Simulation summary

CuCrO2 (R-3m) by r2SCAN+U => D_calc 5.60 g cm⁻³, energy above the convex hull of competing phases -59 meV per atom
OsGe (#198), (100) face by r²SCAN => E_surf 1.84 J/m^2
LiHfPd (#129) by r²SCAN => bulk modulus B 68 GPa
tetraarsenic trisulfide (As4S3) (#62), (001) face by r2SCAN+rVV10 => E_surf 0.19 J/m^2
BaSrCa2Si2O8 (#147) by r²SCAN => D_calc 3.90 g cm⁻³, energy above the convex hull of competing phases 79 meV per atom, E_coh 6.09 eV atom⁻¹
palladium diphosphide (PdP2) (#15) by r²SCAN => bulk modulus B 121 GPa
Na2MgGeTe4 (#121) by HSE => calculated bandgap energy 0.95 eV
Sc2TeSe2 (Immm) by AFQMC on cohesion (against r2SCAN) => cohesive energy correction ΔE_coh from AFQMC -0.06 eV atom⁻¹
RbKS (#62) by diffusion Monte Carlo on cohesion (with LDA's fixed nodes) => atomisation energy per atom calculated with diffusion QMC 2.83 eV atom⁻¹
alpha-TeO2 (P41212) by r2SCAN+rVV10 => volume 14.6 Å3/atom [measured: volume = 14.66 Å³/atom (diffraction)]
CaPbTe2 (#129) by r2SCAN+rVV10 => calculated minimum direct band gap 1.53 eV
half-Heusler TaRuSb by G0W0 from r2SCAN (with r2SCAN's spin-orbit coupling added) => calculated direct bandgap Eg,dir (G0W0 with SOC) 2.01 eV, calculated energy of the minimum direct gap above Eg in G₀W₀ with SO coupling 1.09 eV